DFT results

Compound & Space group & System & measured & Theory & Theoretical band gap [eV] \\
\hline
Sr$_6$Sb$_3$O$_2$ & I4/mmm, No. 139 & (101) surface, slab thickness = 9.7 Å & - & HISS & 0.00 \\
La2PdGa10 & - & (101) film, about 13 Å thick (on the ordered crystal's own axes), with Al for the outermost Ga & - & HSE06 & 0.00 \\
SrZn$_2$F$_6$ (strontium zinc fluoride) & C2/m, No. 12 & (010) surface, slab thickness = 6.0 Å & - & HISS & 7.76 \\
HfS2Cl2 & C2/m & sheet, 2 layers & - & optB86b-vdW & 1.74 \\
Ti-Nb-Ru compound Ti$_3$Nb$_2$Ru$_5$ & P4/mmm, No. 123 & - & - & HISS & 0.00 \\
Mg$_2$ZnO$_3$ (magnesium zinc oxide) & P4/nmm, No. 129 & - & - & HSE12s & 4.54 \\
IrCoGe$_2$ (iridium cobalt germanide) & P4/mmm, No. 123 & (110) surface, slab thickness = 8.2 Å & - & PBEsol+DMFT & 0.00 \\
ScAlN$_2$ (scandium aluminum nitride) & - & slab model of the (001) surface, thickness ≈ 8 Å, indexed as {100} in the underlying cubic cell & - & HSE12 & 2.28 \\
W-Zn-Al compound WZnAl$_2$ & I$\bar{4}$m2, No. 119 & - & - & HSE06 & 0.00 \\
KNa$_2$H$_3$Cl$_6$ & C2/m, No. 12 & - & - & DD-r2SCANH & 8.99 \\
Sr$_2$Cu$_2$ZnO$_2$S$_2$ & I4/mmm, No. 139 & (100) surface, slab thickness = 6.0 Å & bulk Sr2Cu2ZnO2S2 (I4/mmm): band gap 2.5 eV & r2SCAN+D3(BJ)-ATM & 0.74 \\
Sr$_4$Cu$_4$Sb$_3$As & I4mm, No. 107 & - & - & HSE06 & 0.00 \\
Fe-Pd-Ni compound FePdNi$_4$ & C2/m, No. 12 & (100) surface, slab thickness = 15.1 Å & - & HSE06 & 0.00 \\
Rb2TcBr2I4 & C2/m & - & - & HISS & 0.00 \\
RbNaPb$_2$As$_2$ (rubidium sodium lead arsenide) & P3m1, No. 156 & (11$\bar{2}$0) surface, slab thickness = 4.3 Å & - & HSE06 & 1.25 \\
PbZnTe2 & R3m & sheet, 2 layers & - & HSE06+D3 & 1.50 \\